First-principles data

formula  space group  functional  remark  result  measured
Ni<sub>2</sub>Pd<sub>5</sub>Au<sub>5</sub>  No. 12  r2SCAN  -  Ni 3d partial density of states at the Fermi level per eV per Ni atom 1.37; Pd 4d partial density of states at the Fermi level per eV per Pd atom 0.52; Au 5d partial density of states at the Fermi level per eV per Au atom 0.16  -
Ni<sub>2</sub>Pd<sub>3</sub>Zn  No. 65  r2SCAN  -  plasma energy ħω_p 4.28 eV; square root of the mean-square Fermi velocity 4.24 ×10⁵ m/s; λ × ρ<sub>0</sub> 15.3 ×10⁻¹⁶ Ω m²; minimum plasma frequency 4.08 eV; ħω_p (max) 4.50 eV; ρ × λ (best axis) 14.3 ×10⁻¹⁶ Ω m²  -
Hf<sub>2</sub>ZrIn  No. 139  r2SCAN  -  electron occupation of the 5p subshell per indium atom 2.5; occupied In 5p band centre relative to E<sub>F</sub> -2.51 eV  -
Lu<sub>2</sub>FeAl<sub>4</sub>Ge<sub>2</sub>  No. 139  r2SCAN  -  electron occupation of the 3p subshell per aluminum atom 2.1; occupied Al 3p band centre relative to E<sub>F</sub> -3.87 eV; electron occupation of the 4s subshell per germanium atom 1.3; occupied Ge 4s band centre relative to E<sub>F</sub> -8.88 eV; electron occupation of the 4p subshell per germanium atom 3.0; occupied Ge 4p band centre relative to E<sub>F</sub> -3.04 eV  -
SrMgCu<sub>4</sub>  No. 216  r2SCAN  -  ε<sub>1</sub> at 633 nm -12; ε″(633 nm) 13  -
Ta<sub>3</sub>Nb<sub>8</sub>  No. 12  r2SCAN  -  CIELAB lightness L* 76; CIELAB red-green coordinate a* 2; CIE b* -3; CIELAB chroma 4  -
Bi<sub>3</sub>GeS<sub>6</sub>  No. 36  r2SCAN+rVV10  -  modulus of rigidity 14.0 GPa; elastic modulus (E) 38.6 GPa; Poisson ratio 0.38; mass per unit volume 5.92 g/cm^3; modulus of hydrostatic compression 52.8 GPa; universal anisotropy index A^U 0.22  -
YCoRh<sub>2</sub>B  No. 123  r2SCAN + spin-orbit coupling  -  μ<sub>orb</sub> of Co (spins ∥ c) 0.073 μ_B; local orbital moment on Co for spin quantisation along the a axis 0.027 μ_B  -
GaPoBr  No. 58  r2SCAN+rVV10  -  c-axis hole effective mass 0.17 m_0; hole effective mass along the a axis 0.75 m_0; b-axis hole mass m<sub>h</sub>,b 2.1 m_0  -
Ba<sub>3</sub>Au<sub>2</sub>Sn<sub>2</sub>  No. 12  r2SCAN  -  ε<sub>2</sub> at 0.5 eV excluding the intraband (Drude) term 20; ε<sub>2</sub> at 0.75 eV excluding the intraband (Drude) term 16; ε<sub>2</sub> at 1 eV excluding the intraband (Drude) term 16; ε<sub>2</sub> at 1.25 eV excluding the intraband (Drude) term 13; ε<sub>2</sub> at 1.5 eV excluding the intraband (Drude) term 12; ε<sub>2</sub> at 2 eV excluding the intraband (Drude) term 13  -
K<sub>3</sub>Ac<sub>2</sub>BiSe<sub>6</sub>  No. 12  r2SCAN+rVV10  -  electron occupation of the 5f subshell per actinium atom 0.5; Ac 5f-band center vs. VBM (occupied states) -1.91 eV; electron occupation of the 4p subshell per selenium atom 4.8; Se 4p-band center vs. VBM (occupied states) -0.97 eV  -
Mg14ZnBi  Amm2  r2SCAN  -  incompressibility 41 GPa  -
ordered Hf<sub>0.5</sub>Ti<sub>0.5</sub>Al<sub>2</sub>  No. 216  r2SCAN  -  shortest Al–Al bond length 2.59 Å; nearest-neighbour Hf–Al distance 3.04 Å; nearest-neighbour Ti–Al distance 3.04 Å  -
Ca<sub>3</sub>Ag<sub>11</sub>  No. 71  r2SCAN  -  reflectance at 450 nm 73 %; reflectance at 550 nm 78 %; reflectance at 633 nm 80 %; reflectance at 650 nm 81 %  -
SnP<sub>2</sub>Se<sub>3</sub>S<sub>3</sub>  No. 146  r2SCAN+rVV10  -  heat of formation -0.30 eV/atom  -
C<sub>2</sub>H<sub>8</sub>Br<sub>3</sub>CdN  No. 14  r2SCAN+rVV10  -  electron occupation of the 2p subshell per nitrogen atom 3.5; N 2p-band center vs. VBM (occupied states) -7.45 eV; electron occupation of the 1s subshell per hydrogen atom 0.6; H 1s-band center vs. VBM (occupied states) -5.52 eV; electron occupation of the 4d subshell per cadmium atom 10; Cd 4d-band center vs. VBM (occupied states) -6.96 eV  -
NpCl2F5  P-1  r2SCAN+rVV10  -  unsigned on-site spin magnetic moment (Np, w/ SOC) 1.62 μ_B  -
TbPdSb<sub>2</sub>  No. 129  r2SCAN  -  atomic volume 23.5 Å³/atom  -
Zr<sub>4</sub>GaSb  No. 124  r2SCAN  -  average Zr Bader charge 0.76 e; average Ga Bader charge -1.64 e; average Sb Bader charge -1.41 e  -
Rb<sub>2</sub>CaMgSb<sub>2</sub>  No. 115  HSE06  -  calculated bandgap 1.84 eV  -
La<sub>2</sub>PtAuGe<sub>4</sub>  No. 38  r2SCAN  -  average interband dielectric loss factor ε″ over the 800–2500 nm band 41  -
TlBiNiCl6  P312  r2SCAN+U+rVV10  -  splitting between the top valence band and the next same-spin band 0.08 eV  -
pyrochlore Sm<sub>2</sub>Zr<sub>2</sub>O<sub>7</sub>  -  r2SCAN  -  modulus of rigidity 96.4 GPa; elastic modulus (E) 245 GPa; Poisson ratio 0.27; mass per unit volume 6.60 g/cm^3; modulus of hydrostatic compression 178 GPa; universal anisotropy index A^U 0.00  shear modulus 91 GPa (ultrasonic pulse-echo), Young's modulus 220.1 GPa (polycrystal, 100% dense, pulse-echo), Poisson's ratio 0.278 (ultrasonic pulse-echo), density 6490 kg/m³, bulk modulus 173 GPa (ultrasonic pulse-echo)
CeIrAl  No. 62  r2SCAN  -  C<sub>11</sub> 166 GPa; C<sub>12</sub> 87.8 GPa; C<sub>13</sub> 87.9 GPa; C<sub>22</sub> 171 GPa; C<sub>23</sub> 97.9 GPa; C<sub>33</sub> 176 GPa  -
FrGdS<sub>2</sub>  No. 166  r2SCAN+rVV10  -  principal component of the electric field gradient at the francium site -43.5 ×10²¹ V/m²; η<sub>Q</sub>(Fr) 0.00; principal component of the electric field gradient at the gadolinium site 5.89 ×10²¹ V/m²; η<sub>Q</sub>(Gd) 0.01; abs(C<sub>Q</sub>) for Gd 181 MHz; frequency of the uppermost Gd NQR line 90.4 MHz  -
Ba<sub>2</sub>Mg<sub>12</sub>Ag<sub>7</sub>  No. 174  r2SCAN  -  plasma energy ħω_p 3.77 eV; square root of the mean-square Fermi velocity 5.71 ×10⁵ m/s; λ × ρ<sub>0</sub> 21.7 ×10⁻¹⁶ Ω m²; minimum plasma frequency 3.11 eV; ħω_p (max) 4.82 eV; ρ × λ (best axis) 13.6 ×10⁻¹⁶ Ω m²  -
Ca<sub>2</sub>Rh<sub>2</sub>Ga<sub>3</sub>  No. 12  r2SCAN  metallic, and in good metals electrons carry most of the heat  K/μ 2.09; speed of sound (longitudinal) 4.62 km s⁻¹; speed of sound (transverse waves) 2.49 km s⁻¹; Debye velocity 2.78 km s⁻¹; Θ<sub>D</sub> 308 K; κ<sub>L</sub>,min 0.74 W/m-K  -
NaPuWO<sub>4</sub>(SeO<sub>4</sub>)  No. 82  r2SCAN shifted to the HSE06 gap  -  n<sub>o</sub>(589 nm) 1.92; refractive index n<sub>c</sub> at 589 nm 1.93  -
Tm<sub>2</sub>Au  No. 62  r2SCAN  -  average Tm Bader charge 1.39 e; average Au Bader charge -2.78 e  -
Sr<sub>2</sub>Cu<sub>3</sub>InSn<sub>4</sub>  No. 115  r2SCAN  -  electron occupation of the 3d subshell per copper atom 9.8; occupied Cu 3d band centre relative to E<sub>F</sub> -3.08 eV; electron occupation of the 5s subshell per indium atom 1.1; occupied In 5s band centre relative to E<sub>F</sub> -6.51 eV; electron occupation of the 5p subshell per indium atom 2.3; occupied In 5p band centre relative to E<sub>F</sub> -3.84 eV  -
Zr<sub>5</sub>Sn<sub>3</sub>  No. 193  r2SCAN  -  shortest Zr–Zr bond length 2.90 Å; nearest-neighbour Zr–Sn distance 2.92 Å  -
CaLaZn<sub>2</sub>  No. 225  r2SCAN  -  nearest-neighbour Ca–Zn distance 3.21 Å; nearest-neighbour La–Zn distance 3.21 Å  -